Simulation summary

When trigonal Ti2TaC2N (P-3m1) is calculated with r²SCAN, the formation energy is -1.3 eV per atom.
When CsCl-type CuSc is calculated with GGA-PBE, the elastic Debye temperature is 361.1 K.
We ran PET-MAD-S 1.6 (machine-learned potential) on B2 RuTi and found that its shear modulus (Hill average) is 102.9 GPa, its Young's modulus (Hill average) is 256.1 GPa, its elastic constant C11 is 390.6 GPa, its elastic constant C12 is 55.44 GPa, its elastic constant C44 is 73.41 GPa and its Poisson's ratio (Hill average) is 0.245.
We ran GGA-PBE on cubic gallium antimonide (-1% uniaxial strain along [001]) and found that its energy relative to the unstrained cell is 0.447 meV/atom and its uniaxial stress, positive in tension is -0.491 GPa.
We ran GGA-PBEsol on fluorite-type Ga2Pt (at 6 GPa) (remark: doubtful) and found that its phonon-limited resistivity at 300 K is 11 μΩ cm. In the lab, Ga2Pt (Fm-3m) at ambient pressure shows a resistivity of 19.05 μΩ cm (single crystal, 293 K, four-probe).
We ran DFT-LDA on tetragonal Al2BAs3 (I-4m2) and found that its calculated smallest direct gap is 0.810 eV.
When B1 cadmium sulfide is calculated with MS2, the volume is 20 Å³ per atom. In the lab, CdS (F-43m) shows a volume of 24.81 Å³/atom (diffraction).
When NbCo2Al (P4/mmm) is calculated with GGA-PBE, the density of states within about 0.2 eV of the Fermi level is 0.712 states/eV per atom and the mean Fermi velocity is 3.896 10⁵ m/s.
We ran DFT-LDA on half-Heusler LiZnAs (F-43m) and found that its volume is 16 Å³ per atom.
When rhombohedral YNaSe2 (R-3m) (-0.8% biaxial strain in the (0001) plane) is calculated with GGA-PBE, the energy relative to the unstrained cell is 1.024 meV/atom and the mean in-plane stress, positive in tension is -0.796 GPa.
We ran GGA-PBEsol on trigonal MoTi2 (P-3m1) and found that its volume is 16 Å³ per atom.
When orthorhombic CuIrW2 (Pmm2) is calculated with GGA-PBEsol, the volume is 14 Å³ per atom.